Simulation summary

HSE gives In2Ga7AlAs10 (P1, triclinic) a calculated VBM–CBM gap of 1.34 eV.
DD-r²SCANH with spin-orbit coupling predicts that K3TlNbO3F3 (R3c, rhombohedral) has a calculated VBM–CBM gap of 6.40 eV.
HSE gives CaRuO4 (Pbcn, orthorhombic) a calculated VBM–CBM gap of 2.12 eV.
G0W0 with spin-orbit coupling gives thortveitite-type Mg2As2O7 (C2/m, monoclinic) a calculated VBM–CBM gap of 6.91 eV.
HSE predicts that MgBe2F6 (P43212) has a calculated VBM–CBM gap of 9.46 eV.
HSE predicts that ScHf5N5 (C2/m, monoclinic) has a calculated VBM–CBM gap of 0.00 eV.
TASK gives CaNd2Ga2O7 (Cc, monoclinic) (remark: 4f levels left out) a calculated VBM–CBM gap of 5.50 eV.
HSE06 with spin-orbit coupling gives Ag2MgSiTe4 (I-4, tetragonal) a calculated VBM–CBM gap of 1.56 eV.
HSE gives Ca2C3 (Pa-3, cubic) a calculated VBM–CBM gap of 2.99 eV.
HSE gives Cs4TiO4 (P4_2/nmc, tetragonal) a calculated VBM–CBM gap of 4.77 eV.
r²SCAN predicts that CeSc8Ge2S8 (P2/m, monoclinic) has a calculated VBM–CBM gap of 0.00 eV.
r²SCAN gives K2BeSiS4 (Fddd, orthorhombic) a calculated VBM–CBM gap of 3.77 eV.
HSE predicts that Th3Ni3Sb4 (P-4m2, tetragonal) has a calculated VBM–CBM gap of 0.00 eV.
r²SCAN predicts that Fe3Ga2 (I4/mmm) has a calculated VBM–CBM gap of 0.00 eV.
HSE predicts that Pb2ZrTcO6 (P2_1/c, monoclinic) has a calculated VBM–CBM gap of 2.28 eV.
r²SCANh predicts that Sr16Sn7TeO32 (P2/m, monoclinic) has a calculated VBM–CBM gap of 2.47 eV.
r²SCAN+U predicts that SrLaMnSbO6 (Pc, monoclinic) has a calculated VBM–CBM gap of 2.54 eV.
r²SCAN gives SrBiO2I (Cmcm, orthorhombic) a calculated VBM–CBM gap of 3.34 eV.
HSE predicts that MgSnF4 (P-1, triclinic) has a calculated VBM–CBM gap of 4.67 eV.
HSE06+D3 gives Cu3AsS4 (P-43m) a calculated VBM–CBM gap of 1.18 eV. Measurements on Cu3AsS4 (Pmn21) find a band gap of 1.24 eV.
HSE predicts that CuScNb7TcO21 (P1, triclinic) has a calculated VBM–CBM gap of 2.06 eV.
r²SCAN predicts that PbZnAlF7 (C2/c, monoclinic) has a calculated VBM–CBM gap of 5.77 eV.
r²SCAN+rVV10 predicts that Ba2SrLa5Ir2Ga10 (R-3m, rhombohedral) has a calculated VBM–CBM gap of 0.00 eV.
HSE gives Rb3MnCr4Sb2O14 (P-1, triclinic) a calculated VBM–CBM gap of 3.61 eV.